DFT results

| Crystal | Space group | Case | Functional | Remark | Result | lab value |
|---|---|---|---|---|---|---|
| Au3In | Pmmn | +2.25% biaxial strain in the (001) plane, other dimensions held | MACE-MPA-0 (machine-learned potential) | - | strain energy Es 11.55 meV per atom; average in-plane stress (σxx + σyy)/2 (tensile > 0) 4.001 GPa | - |
| CsRbK₄I₆ | C2/m | - | r2SCAN meta-GGA | - | effective mass of electrons 0.35 m0 | - |
| Li₇Cu | Cmmm | +4.5% shear strain between [010] and [100] | DFT (PBEsol) | - | density of states within about 0.2 eV of the Fermi energy 0.385 states/eV per atom; strain energy Es 1.324 meV per atom; shearing stress 0.563 GPa | - |
| Rb2CaSnTe4 | I-42m | - | HSE06 hybrid DFT | - | formation energy per atom -1.03 eV atom⁻¹ | - |
| Pd₇Au | Fm-3m | - | DFT (PBEsol) | - | B0 199 GPa | - |
| VNiSi | P-62m | - | DFT (PBEsol) | not the ground state | softest optical mode frequency at q = 0 (negative if unstable) 173.9 cm^-1 | - |
| Cd₄ZnS₅ | R3m | - | PET-MAD-S 1.6 (machine-learned potential) | - | cell volume per atom 24.2 Å³/atom | - |
| LaCu₂Ga | P6₃/mmc | - | SevenNet-0 (machine-learned potential) | doubtful: it relaxed to a cell whose proportions differ from the given one's by over 8% | softest optical mode frequency at q = 0 (negative if unstable) 61.75 cm^-1 | - |
| Ti₆IrPd | Pm-3 | - | SevenNet-l3i5 (machine-learned potential) | - | cell volume per atom 16.0 Å³/atom | - |
| Ti6RuTeSe | P-62c | - | PET-OMat-S (machine-learned potential) | - | Hill-averaged shear modulus GH 48.22 GPa; Young's modulus (Voigt–Reuss–Hill average) 128.4 GPa; max. Γ phonon freq. (computed cell) 301.0 cm^-1; ΔE relative to the P-6 configuration 22.41 meV per atom; νH 0.332; isotropic aggregate VP 5.465 km s⁻¹ | - |
| C₄₀H₆₀N₂O₆ | P-1 | - | N12-SX | - | theoretical Eg^dir 1.765 eV | C40H60N2O6 (P-1): optical gap = 1.91 eV (film, optical absorption) |
| Cd5Zn2Se2Te5 | R3m | +0.8% uniaxial strain along [0001] | r2SCAN meta-GGA | - | a-axis lattice constant 4.446 Å; lattice constant c 77.54 Å; ρ 5.587 g/cm^3; average nearest-neighbor distance ⟨dNN⟩ 2.707 Å; min. Se–1NN distance 2.644 Å; longest Se bond length in the first coordination shell 2.700 Å | - |
| Ca₂TiGeO₆ | I4/m | - | DFT (PBEsol) | - | cell volume per atom 10.8 Å³/atom | - |
| YNiSb | F-43m | +0.8% biaxial strain in the (001) plane | SCAN | - | strain energy Es 1.739 meV per atom; average in-plane stress (σxx + σyy)/2 (tensile > 0) 1.857 GPa | - |
| reidite (ZrSiO4) | I41/a | +0.75% biaxial strain in the (110) plane | DFT (PBEsol) | doubtful | effective mass of electrons 3.45 m0 | - |
| AgGaS2 | P3m1 | -1.5% uniaxial strain along [11-20] | r2SCAN meta-GGA | - | reciprocal of the direction-averaged inverse hole effective mass 0.622 m0; strain energy Es 0.711 meV per atom; axial stress under uniaxial loading (tensile positive) -0.763 GPa | - |